Computed values

PET-OMat-S (machine-learned potential) gives purple plague (Al2Au) an atomic volume of 18.5 Å3/atom. As measured, it has a volume of 18.00 Å³/atom (diffraction).
HSE06@PBE predicts that the tantalum niobium oxide TaNbO5 in Pm (+1.5% biaxial strain in the (001) plane) has a theoretical smallest direct gap of 3.975 eV.
PBE predicts that NbP in P63/mmc (started as NiAs type) (remark: doubtful) has an avg. Fermi velocity vF of 3.055 10⁵ m/s.
PBE gives alpha-Sn in Fd-3m (remark: without LO-TO splitting) a highest Γ-point phonon frequency of 174 cm⁻¹. As measured, Sn (alpha-Sn, diamond structure, Fd-3m) has a highest zone-centre phonon of 197 cm⁻¹ (film, Raman spectroscopy).
PBEsol predicts that ordered Ge0.4Si0.6 in R3m (+2% biaxial strain in the (0001) plane) has a theoretical smallest direct gap of 0.456 eV.
PBE predicts that the gold cadmium antimonide AuCdSb in F-43m (+2.4% uniaxial strain along [001], other dimensions held) has a ⟨dNN⟩ of 2.914 Å, a smallest first-neighbour distance of gold of 2.914 Å and a d_max from Au to its first coordination shell of 2.914 Å.
CHGNet 0.3.0+D3(BJ) (machine-learned potential) gives InAlN2 in P3m1 an atomic volume of 13.0 Å3/atom.
PBEsol gives TiPt3Si3Ge in Pm (+2% uniaxial strain along [010], other dimensions held) an average DOS within approximately ±0.2 eV of the Fermi level of 0.553 states/eV per atom, a strain energy per atom of 3.707 meV/atom and an applied uniaxial stress (σ > 0 for tension) of 3.943 GPa.